Simulation summary

Au10CdSn [C2] was studied in SevenNet-l3i5 (machine-learned potential), where its lowest zone-centre optic mode frequency (negative when imaginary) equals 24.05 1/cm.

AuSbS2 [R-3m] was studied in PET-OMAD-S (machine-learned potential), where its lowest zone-centre optic mode frequency (negative when imaginary) equals 82.32 1/cm.

ScYAlN3 [P3m1] was studied in PET-MAD-S 1.6 (machine-learned potential), where its lowest zone-centre optic mode frequency (negative when imaginary) equals 151.3 1/cm.

Within PET-OMat-S (machine-learned potential), TaNbP2 [P-6m2] is found to have a lowest zone-centre optic mode frequency (negative when imaginary) of 76.07 1/cm.

Within CHGNet 0.3.0 (machine-learned potential), CuGaW2O8 [P2] is found to have a lowest zone-centre optic mode frequency (negative when imaginary) of 87.63 1/cm.

Within PBEsol, rutile germanium dioxide (uniaxial strain ε = -3.6% along [001]) is found to have a lowest zone-centre optic mode frequency (negative when imaginary) of 138.6 1/cm, a mean clamped-ion dielectric constant of 4.246 and a polarization-averaged long-wavelength refractive index of 2.061. As measured, unstrained GeO2 (P42/mnm) has an electronic permittivity of 4.1 (in the basal plane). As measured, unstrained GeO2 (tetragonal, rutile, P42/mnm) has a refractive index of 2.05.

Al6P5N [P31m] was studied in GFN1-xTB (tight binding), where its lowest zone-centre optic mode frequency (negative when imaginary) equals 97.90 1/cm.

Within LDA, dicobalt phosphide [Fm-3m] is found to have a lowest zone-centre optic mode frequency (negative when imaginary) of 315.7 1/cm.